Sr₂Mo₀.₇₅Ru₀.₂₅O₄ (space group I4/mmm, no. 139), random mixed crystal | HSE06 (remark: One of its two starts of the spins gave no result, and may have been far lower, so its energies are only upper limits) | theoretical band gap: 0.86 eV
Ag₀.₇₅Cu₀.₂₅GaTe₂ (space group I4̄2d, no. 122), random mixed crystal | HSE06 | theoretical band gap: 1.24 eV
MgCr₁.₅Ti₀.₅O₄ (space group C2/m, no. 12), random mixed crystal | HSE06 | theoretical band gap: 2.41 eV
Cd0.375Zn0.625S (space group P63mc), random alloy | HSE06 | theoretical band gap: 2.85 eV
orthorhombic BaSiN₂ (space group Cmce, no. 64) | r2SCAN | theoretical band gap: 3.42 eV [experimental value: optical gap 4.1 eV (roughly, at an unstated temperature)]
cubic ZrOS (zirconium oxide sulfide) (space group P2₁3, no. 198) | r2SCAN | theoretical band gap: 2.85 eV
Ni0.625Zn0.375O (space group Fm-3m), random alloy | HSE06 | theoretical band gap: 3.32 eV
trigonal Nb₃SeI₃Br₃Cl (space group P3m1, no. 156) | r2SCAN+rVV10 | theoretical band gap: 0.87 eV
tetragonal ZrW₄O₁₂ (space group I4/mmm, no. 139) | r2SCAN | theoretical band gap: 0.00 eV
LuNi₀.₆₂₅V₀.₃₇₅O₃ (space group Pnma, no. 62), random mixed crystal | HSE06 | theoretical band gap: 1.32 eV
ZnSn0.875Si0.125As2 (space group I-42d), random alloy | HSE06 | theoretical band gap: 0.90 eV
hexagonal Ti₃GeC₂ (space group P6₃/mmc, no. 194) | r2SCAN | theoretical band gap: 0.00 eV [experimental value: band gap 0 eV (MAX phase, a metal, no gap)]
ZnS₀.₈₉₁Se₀.₁₀₉ (space group F4̄3m, no. 216), random mixed crystal | HSE06 | theoretical band gap: 3.22 eV
Mn₀.₂₅V₀.₇₅O₂ (space group Pmma, no. 51), random mixed crystal | HSE06 | theoretical band gap: 1.50 eV
trigonal NiPt₂O₆ (space group P3̄1m, no. 162) | r2SCAN | theoretical band gap: 0.00 eV
Ni₀.₀₆₂Sr₀.₉₃₈O (space group Fm3̄m, no. 225), random mixed crystal | HSE06 | theoretical band gap: 4.13 eV
Mo₀.₂₃₈Pt₀.₇₆₂S₂ (space group P3̄m1, no. 164), random mixed crystal | HSE06 | theoretical band gap: 0.86 eV
V2Se (space group P4/nmm) | r2SCAN+rVV10 | theoretical band gap: 0.00 eV
Cr₀.₅Fe₁.₅O₃ (space group R3̄c, no. 167), random mixed crystal | HSE06 | theoretical band gap: 3.08 eV
Lu0.125Bi0.875VO4 (space group I41/amd), random alloy | HSE06 | theoretical band gap: 3.88 eV
Mg₀.₇₅Cd₀.₂₅SiAs₂ (space group I4̄2d, no. 122), random mixed crystal | HSE06 | theoretical band gap: 1.79 eV
LaTi0.75Ga0.25O3 (space group Pnma), random alloy | HSE06 | theoretical band gap: 2.06 eV
Ca₀.₁₂₅Sr₀.₈₇₅V₃O₇ (space group Pnma, no. 62), random mixed crystal | HSE06 | theoretical band gap: 3.74 eV
Al₀.₈₉₁Ga₀.₁₀₉As (space group F4̄3m, no. 216), random mixed crystal | HSE06 | theoretical band gap: 2.08 eV